r2SCAN, corrected for spin-orbit coupling predicts that W2BiSmO9 (Pnma) has an E_f of -2.46 eV/atom. HSEsol gives chromium germanium carbide MAX phase an E_f of 0.01 eV/atom. vdW-DF-cx predicts that scheelite-type hafnium germanate has an E_f of -2.73 eV/atom. RPBE gives AlB2-type hafnium diboride an E_f of -0.98 eV/atom. Measurements on it find a formation enthalpy of -336.6 kJ/mol (hexagonal, 298 K). DFT-PBEsol predicts that Li2ZrF6 (P-31m) has an E_f of -3.43 eV/atom. r2SCAN+D3 predicts that CoTa2O6 (cobalt tantalate) (P4_2/mnm) has an E_f of -2.70 eV/atom. DFT-HSE06 predicts that D03 trimanganese silicide has an E_f of -0.03 eV/atom. Experiment gives it a formation enthalpy of -103 kJ/mol, or -0.268 eV/atom (298 K). HSE06, corrected for spin-orbit coupling gives cubic Laves phase Ir2Nd an E_f of -0.80 eV/atom. In experiments on it, the formation enthalpy is -202.8 kJ/mol (powder, direct synthesis calorimetry). DFT-r2SCAN gives In3Lu5 (P6_3/mcm) an E_f of -0.45 eV/atom. RPBE predicts that wurtzite-stannite MgCu2SiS4 has an E_f of -0.66 eV/atom. LAK gives BiPS4 (Ibca) an E_f of -0.38 eV/atom. r2SCAN-L predicts that Cs2Sb (Pnma) has an E_f of -0.55 eV/atom. DFT-PBE gives C40 chromium disilicide (P6_222) an E_f of -0.35 eV/atom. In the lab, it shows a formation enthalpy of -80 kJ/mol (298 K). BEEF-vdW gives spinel manganese thiochromite an E_f of -0.81 eV/atom. r2SCAN-L gives anosovite-type tantalum(V) nitride an E_f of -1.20 eV/atom. When it is measured, the formation enthalpy is -849.8 kJ/mol, or -1.101 eV/atom (powder, high-temperature oxide melt drop solution calorimetry). r2SCAN+D4 predicts that monoclinic WO2 (P21/c) has an E_f of -2.12 eV/atom. In experiments on WO2 (P21/c), the formation enthalpy is -2.037 eV/atom (monoclinic, 298 K). DFT-PBEsol gives VCl3 (vanadium(III) chloride) (R-3) an E_f of -1.31 eV/atom. As measured, it has a formation enthalpy of -581 kJ/mol (298 K). DFT (LDA) predicts that NdAlO3 (R-3c) has an E_f of -3.66 eV/atom. Measurements on it find a formation enthalpy of -1794.1 kJ/mol (perovskite, 298 K). DFT-r2SCAN predicts that cubic Laves phase lanthanum dialuminide (Fd-3m) has an E_f of -0.54 eV/atom. In experiments on it, the formation enthalpy is -150.62 kJ/mol (298 K). DFT-HSE06 predicts that cubic double perovskite barium zinc tungstate has an E_f of -2.50 eV/atom. DFT-r2SCAN predicts that brucite magnesium hydroxide has an E_f of -1.86 eV/atom. Experimentally, it has a formation enthalpy of -223.9 kcal/mol (brucite, 298 K). BLYP predicts that KAsSe2 (Cc) has an E_f of -0.67 eV/atom. rev-vdW-DF2 gives C15 CaAl2 (Fd-3m) an E_f of -0.37 eV/atom. In the lab, it shows a formation enthalpy of -100 kJ/mol. HSE06+D3 gives BaV2O6·H2O (P2_12_12_1) an E_f of -2.28 eV/atom.